Hf$_2$VCN$_2$ in Imm2; PET-OMAD-S (machine-learned potential) (remark: not the ground state); volume per atom 10.7 Å³/atom
TaMoSn$_2$S$_8$ in Pmm2, +1% biaxial strain in the (010) plane; PBE+D3(BJ); volume per atom 20.8 Å³/atom
TiSnS$_4$ in Imma, -0.5% uniaxial strain along [010]; SevenNet-l3i5 (machine-learned potential); volume per atom 22.5 Å³/atom
lithium nitridoferrate(III) (Li$_3$FeN$_2$) in Ibam, +2.4% uniaxial strain along [010]; PET-OMat-S (machine-learned potential); volume per atom 9.2 Å³/atom
Ga$_5$AlAs$_6$ in R3; r2SCAN+rVV10; volume per atom 22.5 Å³/atom
rock-salt strontium monotelluride; r2SCAN+D3(BJ); volume per atom 37.0 Å³/atom
tellurium-I; PBE+D3+SOC; volume per atom 33.9 Å³/atom; vs lab value: volume 33.77 Å³/atom (diffraction)
wurtzite CdS in P63mc; PW91; volume per atom 25.8 Å³/atom; vs lab value: volume 25.12 Å³/atom (diffraction)
Lu$_2$CH$_2$ in I$\bar{4}$m2; PET-OMat-S (machine-learned potential); volume per atom 20.0 Å³/atom
PdNi$_3$Ge$_2$Si$_2$ in Pm, +1.6% biaxial strain in the (100) plane; PET-OMat-S (machine-learned potential); volume per atom 13.8 Å³/atom
WNb$_3$ in P4/mmm; LAK; volume per atom 18.3 Å³/atom
CoV$_2$ in Fm$\bar{3}$m; TPSS; volume per atom 13.9 Å³/atom
α-Ga2O3 in R-3c; DFT-LDA; volume per atom 9.6 Å³/atom; vs lab value: Ga2O3 (C2/m): volume 10.44 Å³/atom (273 K, diffraction)
GaAl3N4 in P3m1; DFT-LDA; volume per atom 10.4 Å³/atom
CuSbSe2 in P3m1; DFT (PBEsol); volume per atom 25.0 Å³/atom
Ru$_5$Rh in Pmm2; MACE-MPA-0 (machine-learned potential); volume per atom 13.9 Å³/atom